Simulation summary

When AuAgCl6 (P312) (+1.12% shear deformation between [0001] and [1-100]) is calculated with GGA-PBEsol, the energy difference ΔE with respect to the unstrained lattice is 0.086 meV atom⁻¹ and the stress in shear is 0.108 GPa.

When TiAlC2 (P4/mmm) is calculated with DFT-LDA, the average volume per atom is 9.6 Å³/atom.

We ran PET-OMat-S+D3(BJ) (machine-learned potential) on GeTe2 (germanium ditelluride) (Fdd2) (biaxial ε∥ = -3%, (001) plane) (remark: without LO-TO splitting) and found that its maximum zone-center phonon frequency (no LO-TO splitting) is 253 1/cm.

We ran r²SCAN on ZnTlAlSeTe3 (P1) and found that its average volume per atom is 31.4 Å³/atom.

When Pb2SeTe (P4/nmm) (+1.6% biaxial strain in the (001) plane) is calculated with PET-OMat-S (machine-learned potential), the energy difference ΔE with respect to the unstrained lattice is 5.381 meV atom⁻¹ and the avg. in-plane stress (+ = tension) is 1.560 GPa.

We ran HSEsol+SOC on ordered LiBa0.5Sr0.5Sb (P-3m1) (fixed Li2BaCaSb2 cell) and found that its calculated bandgap is 0.56 eV.

When zircon-type lutetium(III) phosphate (I4_1/amd) (+3% strain along the [001] axis, no transverse cell relaxation) is calculated with r2SCAN+D4, the calculated bandgap is 6.61 eV. In the lab, unstrained LuPO4 (I41/amd) shows a band gap of 8.27 eV (approximate value).

We ran GGA-PBEsol on Sn5HgSe6 (C2/m) and found that its average volume per atom is 25.7 Å³/atom.

When GeAsSe (Pnna) (uniaxially strained by +2.25% along [010]) is calculated with r2SCAN+D3(BJ), the energy difference ΔE with respect to the unstrained lattice is 2.138 meV atom⁻¹ and the uniaxial normal stress (compression negative) is 1.208 GPa.

We ran GGA-PBEsol on InGa5As6 (R3) and found that its formation enthalpy is -0.28 eV atom⁻¹.

We ran HSE on KBaBO3 (C2/m) (remark: doubtful: it includes the strain energy of another functional's geometry) and found that its formation enthalpy is -2.54 eV atom⁻¹.

When TiPdIrAu (I-4m2) is calculated with HSE, the average volume per atom is 15.2 Å³/atom.

When Al3BP4 (Pmm2) is calculated with GW (G0W0 from PBE), the calculated minimum direct band gap is 1.752 eV.

When CsH2I (Pmmn) (biaxial ε∥ = +2.4%, (001) plane) is calculated with mBEEF, the average volume per atom is 34.2 Å³/atom.

We ran r²SCAN on ordered Mg1.5Hg0.5MnSe3 (P3m1) (remark: not the ground state) and found that its formation enthalpy is -1.07 eV atom⁻¹.

When ordered MgVI1.5Br2.5 (Cm) is calculated with DFT-LDA (remark: not the ground state; doubtful: it includes the strain energy of another functional's geometry), the energy of mixing ΔE_mix (reference states: MgVI4 and MgVBr4, both in space group P2/m) is 8.775 meV atom⁻¹.

We ran HSE06+BSE on ZrSiN2O (Cc) and found that its EB of the lowest-lying direct exciton is 0.869 eV, its spectral position of the lowest-energy bright exciton is 3.917 eV and its index of refraction at 589 nm (excitons included) is 2.159.

We ran r²SCAN on HgAl2Se2Te2 (C2) and found that its formation enthalpy is -0.65 eV atom⁻¹.

We ran r²SCAN on orthorhombic NiGe (Pnma) (-1% uniaxial strain along [001]) and found that its length of lattice vector a is 5.302 Å, its lattice constant b is 3.476 Å, its lattice constant c is 5.748 Å, its calculated density is 8.234 g/cm³, its mean nearest-neighbour (NN) spacing is 2.322 Å and its minimum first-shell distance around Ni is 2.322 Å. In experiments on NiGe (Pnma), a = 5.381, b = 3.428, c = 5.811 Å (diffraction, on the paper's own axes).

When BaSr3O3 (R3m) is calculated with MACE-MPA-0+D3(BJ) (machine-learned potential), the average volume per atom is 27.9 Å³/atom.

When LaRh2AsP (I4mm) is calculated with GGA-PBEsol (remark: without LO-TO splitting), the maximum zone-center phonon frequency (no LO-TO splitting) is 324 1/cm.

When ScInO3 (Pnma) is calculated with GGA-PBEsol, the harmonic mean of the directional hole effective masses is 1.596 m_e, the Hill-averaged shear modulus GH is 51.05 GPa, the E_VRH is 138.2 GPa, the highest Γ-point phonon frequency of the simulation cell is 648.0 1/cm, the νH is 0.354 and the polycrystalline longitudinal sound velocity is 6.238 km s⁻¹.

We ran r²SCAN on In2Si2O7 (indium pyrosilicate) (Fd-3m) and found that its ⟨ε∞⟩ is 3.884, its orientationally averaged refractive index in the long-wavelength limit is 1.971 and its double refraction (ne − no) is 0.000.

When inverse perovskite Sc3InN is calculated with DFT-LDA, the average volume per atom is 16.7 Å³/atom. When it is measured, the volume is 17.60 Å³/atom (diffraction).